{"compound": "Sr₂TiNbO₆", "space_group": "P4/mmm, #123", "method": "DFT (PBE)", "volume [Å³ per atom]": 12.9}
{"compound": "α-trisilicon tetranitride", "space_group": "P31c, #159", "system": "(0001) in-plane biaxial strain of -0.5%", "method": "GFN1-xTB (tight binding)", "calculated minimum direct band gap [eV]": 4.893, "experiment": "unstrained Si3N4 (P31c): optical gap = 5.6 eV (powder, diffuse reflectance edge)"}
{"compound": "TeSe", "space_group": "P4/mmm, #123", "method": "DFT (PBEsol)", "density of states within about 0.4 eV of the Fermi energy [states/eV per atom]": 0.605}
{"compound": "BaSrHf₂S₆", "space_group": "P6̄m2, #187", "method": "LAK", "calculated minimum direct band gap [eV]": 0.442}
{"compound": "manganous sulfide (MnS)", "space_group": "Cmc2₁, #36", "method": "HSE06 hybrid DFT", "calculated VBM–CBM gap [eV]": 3.52}
{"compound": "HfGeSi₄N₈", "space_group": "R3m, #160", "system": "(101̄0) in-plane biaxial strain of -3%", "method": "DFT (PBE)", "calculated minimum direct band gap [eV]": 1.474}
{"compound": "ordered W₀.₄Mo₀.₆", "space_group": "Fmmm, #69", "method": "PET-OMAD-S (machine-learned potential)", "heat of formation [eV per atom]": 0.00}
{"compound": "SrCaVO₄", "space_group": "I4mm, #107", "method": "DFT (PBEsol)", "remark": "doubtful: it includes the strain energy of another functional's geometry", "heat of formation [eV per atom]": -3.01}
{"compound": "Na2Ni2CS", "space_group": "P4mm", "system": "+2% biaxial strain in the (001) plane", "method": "r2SCAN meta-GGA", "calculated VBM–CBM gap [eV]": 0.00}
{"compound": "Re₂MoO₉", "space_group": "P4/mmm, #123", "system": "(001) in-plane biaxial strain of -1.2%", "method": "PET-MAD-S 1.6 (machine-learned potential)", "energy relative to the unstrained structure [meV/atom]": 8.094, "average in-plane normal stress (+ tensile, − compressive) [GPa]": -8.434}
{"compound": "gamma-CuTi-type TiAg", "method": "EAM (force field)", "wavenumber of the lowest-lying optical phonon at the Brillouin zone centre (negative if imaginary) [cm-1]": 84.49}
{"compound": "PbSnSbCl", "space_group": "R3m, #160", "system": "(0001) in-plane biaxial strain of -1%", "method": "DFT (PBEsol)", "energy relative to the unstrained structure [meV/atom]": 1.101, "average in-plane normal stress (+ tensile, − compressive) [GPa]": -0.565}